First-principles data

Within SG4, O4SnTi in I-4m2 is found to have a volume of 13 Å³/atom.
Within r2SCAN, In8P7Sb in P-4m2 is found to have a transverse speed of sound in a polycrystal of 2.579 km/s and an elastic Debye temperature of 286.1 K.
Within optB88-vdW, STaTe3Zr in P3m1 ((0001) biaxial strain, ε = -3%) is found to have a density of states within about 0.2 eV of the Fermi level of 0.668 states/eV per atom and a mean in-plane stress, positive in tension of -3.312 GPa.
Within HSE12, chalcopyrite AgInTe2 (pressure: 1 GPa) is found to have a computed smallest direct gap of 1.308 eV. In experiments on AgInTe2 (I-42d) at ambient pressure, the smallest direct gap is 1.12 eV (300 K, absorption).
Cu2GeY2 in Cmmm was studied in r2SCAN, where its formation energy equals -0.5 eV/atom.
Pt5W in P4/mmm was studied in LDA, where its density of states within about 0.2 eV of the Fermi level equals 1.195 states/eV per atom.
GeSi3Sn in Imm2 was studied in PET-OMat-S (machine-learned potential), where its lowest optical phonon at the zone centre (negative if imaginary) equals 65.64 cm⁻¹.
Within LAK, Cs3NaTe4 in Immm (remark: doubtful: it includes the strain energy of another functional's geometry) is found to have a formation energy of -1.0 eV/atom.
Within SevenNet-0 (machine-learned potential), GePb2S3 in Amm2 is found to have a lowest optical phonon at the zone centre (negative if imaginary) of -134.4 cm⁻¹.
body-centered cubic Ti was studied in r2SCAN, where its density of states within about 0.2 eV of the Fermi level equals 2.212 states/eV per atom and its mean Fermi velocity equals 2.966 10⁵ m/s.
Mo3S8Zr in Imm2 ((010) biaxial strain, ε = -2%) was studied in r2SCAN+D3(BJ), where its energy relative to the unstrained cell equals 12.70 meV/atom and its mean in-plane stress, positive in tension equals -5.428 GPa.
Within HSE06, H8Mn3O12P2 in P21/c (remark: not the ground state) is found to have a magnetic moment of 0.6 μB/atom.
GdY3Al4O12 in Pm was studied in r2SCAN, where its volume equals 10 Å³/atom.
Cu was studied in AM05, where its volume equals 11 Å³/atom. In the lab, Cu (Fm-3m) shows a volume of 11.50 Å³/atom (diffraction).
Within vdW-DF-cx, FePd in Pm-3m (remark: not the ground state) is found to have a density of states within about 0.2 eV of the Fermi level of 1.447 states/eV per atom, a mean Fermi velocity of 2.724 10⁵ m/s, a spin polarisation near the Fermi level of -87.08 % and a largest spin moment on one atom of 3.016 μB. When FePd (CuAu (L1_0) type, ordered, P4/mmm) is measured, the ordered moment is 2.9 μB (for Fe, extrapolated to 0 K, neutron diffraction and magnetization).
Within PBEsol, CoPd7 in Fm-3m is found to have a lattice constant a of 7.684 Å, a density of 11.77 g/cm³ and a mean distance to the nearest neighbour of 2.717 Å.
Within TPSS, AlB2-type Si2Y (+2% strain applied along the [0001] axis) is found to have a density of states within about 0.2 eV of the Fermi level of 0.569 states/eV per atom and a mean Fermi velocity of 7.131 10⁵ m/s.
Mg2Au3Ag4 in C2/m (at 20 GPa) was studied in r2SCAN, where its density of states within about 0.2 eV of the Fermi level equals 0.212 states/eV per atom.
Within SevenNet-0 (machine-learned potential), AsBaFMgO4 in C2/c is found to have a volume of 15 Å³/atom.
Within r2SCAN, MgPbP2 in I-42d (+1.6% uniaxial strain along [001]) is found to have a hole mass (harmonic mean over directions) of 0.217 m_e, a median energy of the optical transitions of 3.100 eV, an energy relative to the unstrained cell of 0.935 meV/atom and a uniaxial stress, positive in tension of 0.734 GPa.
Au4BiIn2Sb in Fmmm was studied in PBEsol, where its lattice constant c equals 11.42 Å, its density equals 12.13 g/cm³ and its mean distance to the nearest neighbour equals 2.829 Å.
C3H5N3O4 in Cc (pressure: 3 GPa) was studied in r2SCAN+D3(BJ), where its lowest optical phonon at the zone centre (negative if imaginary) equals 71.63 cm⁻¹.
HfMoO5 in Amm2 (at 2 GPa) was studied in LDA, where its density of states within about 0.2 eV of the Fermi level equals 0.269 states/eV per atom.
GaGePt6 in I-42m was studied in PBEsol, where its volume equals 15 Å³/atom.
Within PBEsol, B3Cr2 in Cmcm is found to have a formation energy of -0.5 eV/atom.
Within PBEsol, AlAs4In3 in R-3m is found to have a volume of 22 Å³/atom.
Within r2SCAN+SOC, C5GeSi4Sn2 in Pmm2 (pressure: 5 GPa) is found to have a density of states within about 0.4 eV of the Fermi level of 0.065 states/eV per atom.
GePt2Se2Sn in P21 ((001) biaxial strain, ε = -4.5%) was studied in r2SCAN, where its volume equals 19 Å³/atom.
As2W in C2/m was studied in LAK, where its density of states within about 0.2 eV of the Fermi level equals 0.331 states/eV per atom.
Ge2NbSi2Ti in F222 was studied in r2SCAN, where its bulk modulus equals 151 GPa.
Co2Fe4Ni3Pt in Amm2 (pressure: 9 GPa) was studied in r2SCAN, where its lattice constant a equals 3.492 Å, its lattice constant b equals 3.606 Å, its lattice constant c equals 17.78 Å, its density equals 10.57 g/cm³, its mean distance to the nearest neighbour equals 2.466 Å and its shortest distance from Ni to its first shell of neighbours equals 2.433 Å.
Cl6RbTa in R-3m was studied in LDA (remark: doubtful: it includes the strain energy of another functional's geometry), where its formation energy equals -1.7 eV/atom. When Cl6RbTa (phase not stated) is measured, the formation enthalpy is -1363.9 kJ/mol (single crystal, 298 K).